Simulation summary

crystal	space group	system	experiment	method	remark	V/N [A^3/atom]
rocksalt PbTe	Fm-3m	-	volume = 33.90 Å³/atom (diffraction)	revPBE	-	36.2
YOs3Pb2	P6/mmm	at a pressure of 3 GPa	-	MACE-MPA-0 (machine-learned potential)	-	20.1
C2Si3	Imm2	-	-	DFT-PBE	-	12.0
rutile FeF2	-	under biaxial strain of +2% in the (001) plane	unstrained FeF2 (P42/mnm): volume = 12.16 Å³/atom (diffraction)	DFT-PBE	doubtful: it relaxed to a cell whose proportions differ from the given one's by over 8%	12.8
Sc3GaO6	R3	at a pressure of 20 GPa	-	CHGNet 0.3.0 (machine-learned potential)	-	10.9
Sb2TiAlO6	Pmm2	-	-	PET-OMat-S (machine-learned potential)	-	12.7
TiSi5N8	I-4	at a pressure of 6 GPa	-	DFT (LDA)	-	9.6
CaAu2ZrSe4	I-4m2	-	-	DFT-PBE	-	24.8
VB	Fm-3m	-	VB (Cmcm): volume = 9.16 Å³/atom (295 K, diffraction)	DFT-PBEsol	-	9.6
Hf3Ti3N4	R32	at 16 GPa	-	DFT-PBEsol	-	11.5
Mn5O8	C2/m	under biaxial strain of +2% in the (001) plane	unstrained Mn5O8 (C2/m): volume = 10.42 Å³/atom (diffraction)	DFT-PBEsol	doubtful: this method may have relaxed the cell to another structure than the given one	10.2
Mn3FeF10	P2_1/c	-	-	PBE+U	-	13.9
PtNi3Ga4	Cmmm	-	-	DFT-PBEsol	-	12.6
W2MoSi6	C222	+3% uniaxial strain along [100]	-	DFT-PBE	-	13.8
CuCo7	P4/mmm	under biaxial strain of -0.5% in the (001) plane	-	MEAM (force field)	-	11.1
MgGa2As2	R-3m	-	-	DFT-r2SCAN	-	21.2
WHf2SiO8	Pm	-	-	DFT-r2SCAN	-	11.0
PbSe	Pm-3m	-	PbSe (Fm-3m): volume = 28.67 Å³/atom (298 K, diffraction)	rev-vdW-DF2	-	26.5
Pt3Fe5	P4mm	at a pressure of 12 GPa	-	DFT-PBEsol	-	12.1
BiFe2SbO6	Cm	-	-	DFT-PBE	-	14.4
InGaAlAs3	Pmn2_1	-	-	PET-OMAD-S (machine-learned potential)	-	24.5
Mg3Zn2O5	R-3m	-	-	rigid-ion Morse (force field)	-	9.3
PbCd3Se4	Cm	-	-	DFT (LDA)	-	27.4
YbGeP2	P3m1	at a pressure of 4 GPa	-	DFT-PBEsol	-	19.2
In3Ga	Cmmm	-4.5% biaxial strain in the (100) plane	-	DFT-r2SCAN	-	24.3
EuBi2Al2O7	R32	-	-	PBE+U	-	17.3
rutile TiO2	-	under biaxial strain of +1.5% in the (110) plane	unstrained TiO2 (P42/mnm): volume = 10.41 Å³/atom (diffraction)	DFT-PBEsol	-	10.6
Cs2Cd3N2Se	P6/mmm	-	-	DFT-PBE	-	37.2
PtCo2Ge6	Immm	-	-	PET-OMat-S (machine-learned potential)	-	16.2
WMoS2Se2	Pm	under biaxial strain of -1.5% in the (001) plane	-	MACE-MPA-0+D3(BJ) (machine-learned potential)	-	18.5
Ga4AsN3	P-43m	-	-	DFT-PBE	-	14.7
Ge2Bi2Te5	Cm	-	-	MACE-MPA-0 (machine-learned potential)	-	33.7